Calculations on LuAgSe2 (R-3m) with r2SCAN+rVV10 yield a volume of 23.1 Å³ per atom.
Calculations on RaBaHf2O6 (P4/mmm) with hybrid DFT (HSE06) yield a calculated least direct gap of 5.31 eV.
Calculations on Gd2HfTaN4 (P2/m) with DFT (PBE) yield a density of 11.75 g/cm³, an energy above competing phases of 21 meV/atom, a cohesive energy of 6.88 eV/atom and a states at Fermi level of 0.33 per eV per atom.
In experiments on CoSe (P63/mmc), the volume is 15.12 Å³/atom (diffraction). With DFT (r2SCAN), we obtain for tetragonal cobalt monoselenide (P4/nmm) a volume of 19.3 Å³ per atom.